Calculated properties

Sc3C4 in P4/mmm by r2SCAN → bulk modulus 142 GPa [observed: Sc3C4 (P4/mnc): bulk modulus 144 GPa]
Ag2SiTe3 in Cc, temperature: 600, bands: hse06, carriers: holes, doping: 19 by phonons at Γ and the response to a field (r2SCAN) → static permittivity, as AMSET was given it 13.1, polar phonon's effective energy 17 meV
LuScPdB3C3Bi in R3 by r2SCAN → density 6.96 g/cm³, energy above competing phases 114 meV/atom, cohesive energy 6.08 eV/atom
CrMn5Al2Si10 in P2 by r2SCAN → shear modulus 123 GPa, Young's modulus 300 GPa
Cs2BiSb in P2_1/c by r2SCAN → density 4.98 g/cm³, energy above competing phases 1 meV/atom, cohesive energy 2.12 eV/atom
LaCuO3 in P2_1/c by r2SCAN+U → net magnetic moment 0.00 μB per atom
CdNiPtO4 in P4_122, temperature: 300, grain: 50, mass of: Cd, mass: 200.6 by Boltzmann equation in r2SCAN+U, with Cd's mass set to 200.6 (remark: without scattering by spins) → lattice thermal conductivity along b at 300 K by the Boltzmann equation in r2SCAN+U, with one element's mass changed 10.11 W/(m K), lattice thermal conductivity along c at 300 K by the Boltzmann equation in r2SCAN+U, with one element's mass changed 12.14 W/(m K), mean lattice thermal conductivity in grains of 50 nm at 300 K by the Boltzmann equation in r2SCAN+U, with one element's mass changed 3.70 W/(m K)
MoO3 in P2_1 by r2SCAN → volume 13.4 Å³ per atom [observed: MoO3 (Pnma): volume 12.68 Å³/atom (293 K, diffraction)]
BN in P6_3/mmc by HSE06 → volume 10.9 Å³ per atom [observed: BN (F-43m): volume 5.91 Å³/atom (diffraction)]
LaP in P63/mmc by r2SCAN's bands fitted to HSE06's (with spin-orbit coupling) → band gap of the bands used, in HSE06 with spin-orbit coupling 0.16 eV
Cu3Zn2AsO6 in R-3c by HSE06 → computed band gap 2.04 eV
AlSi2C2N in P3m1, temperature: 300, grain: 20 by Boltzmann equation in r2SCAN+rVV10 → mean lattice thermal conductivity at 300 K by the Boltzmann equation in r2SCAN 265.56 W/(m K), lattice thermal conductivity in its worst direction at 300 K by the Boltzmann equation in r2SCAN 214.19 W/(m K), ratio of the best direction's lattice thermal conductivity to the worst's at 300 K by the Boltzmann equation in r2SCAN 1.36, mean width of the phonons, as a share of their frequency, at 300 K by the Boltzmann equation in r2SCAN 0.16 %, share of the lattice thermal conductivity that is tunnelling between modes at 300 K by the Boltzmann equation in r2SCAN 0.22 %, mean lattice thermal conductivity in r2SCAN with dispersion forces at 300 K in grains of 20 nm 30.7 W/(m K)
ZnSb2 in P2_1/c, temperature: 300 by r2SCAN → lattice thermal conductivity along c at 300 K by the Boltzmann equation in r2SCAN 8.80 W/(m K)
Sc6GeSe5(131) surface in C2/m by r2SCAN → surface energy 0.60 J/m²
Ta5As4 in I4/m, (210) surface by r2SCAN+rVV10 → surface energy 1.63 J/m²
CsBeSb in I4/mmm by HSE06 → computed least direct gap 0.31 eV, computed band gap with spin-orbit coupling 0.32 eV
CuBe4 in I4/m by r2SCAN → volume 8.6 Å³ per atom
LiNiGa2 in P4/mmm by r2SCAN+rVV10, for the best-conducting or the mean polarisation (remark: above a zero of ε1 at 1.32 eV that is too damped to count) → energy of the lowest plasmon for the best-conducting or the mean polarisation 15.08 eV
PbSbSeSF in C2/m by r2SCAN+rVV10 → formation energy -1.04 eV per atom
Tl2ZnSiTe4(100) surface in I-42m by r2SCAN+rVV10 → surface energy 0.32 J/m²
MgAlPS(01-18) surface in R3m by r2SCAN → surface energy 0.82 J/m²
Fe2RuTe3Se3 in Pmn2_1 by r2SCAN+rVV10 → net magnetic moment 0.00 μB per atom
Lu2HfS5 in Cmcm by HSE06 → computed least direct gap 2.95 eV, computed band gap with spin-orbit coupling 2.72 eV
YFe3RhAs12 in R-3 by r2SCAN → electronic permittivity by r2SCAN 25.35